Simulation summary

compound & symmetry & case & functional & result & observed \\
\hline
Ni & - & - & revPBE & elastic constant C12 144.3 GPa; elastic constant C44 121.9 GPa; largest spin moment on one atom 0.649 μB; Poisson's ratio (Hill average) 0.289; longitudinal speed of sound in a polycrystal 5.857 km/s; transverse speed of sound in a polycrystal 3.191 km/s & C12 = 147.3 GPa (single crystal, 293 K, adiabatic), C44 = 125 GPa (single crystal, 300 K), ordered moment = 0.62 μB (for Ni, neutron scattering), Poisson's ratio = 0.3 (fcc), longitudinal speed of sound = 6040 m/s, or 6.04 km/s (298 K), transverse speed of sound = 3000 m/s (298 K) \\
SiO2 & P6222 & -1.2% biaxial strain in the (0001) plane & PET-OMAD-S (machine-learned potential) & volume 13.7 Å³/atom & unstrained SiO2 (P6222): volume = 13.23 Å³/atom (diffraction) \\
F4 K2 O1 Te1 & Cmcm & - & SCAN & calculated band gap 5.34 eV & - \\
CdSnSi2O6 & C2/c & -2.4% biaxial strain in the (001) plane & r²SCAN & volume 12.4 Å³/atom & - \\
LaCo2B2 & I4/mmm & +1.6% biaxial strain in the (001) plane & r²SCAN & strain normal to the (001) plane -1.221 % & - \\
orthorhombic CoTe$_2$ & - & - & LDA & volume 20.7 Å³/atom & volume = 21.60 Å³/atom (diffraction) \\
Mg3 Na2 P2 S1 & P4/mmm & - & PET-OMAD-S (machine-learned potential) & volume 18.8 Å³/atom & - \\
Fe1 Mn1 Pt6 & P4/mmm & +1% biaxial strain in the (100) plane & PBEsol & volume 14.6 Å³/atom & - \\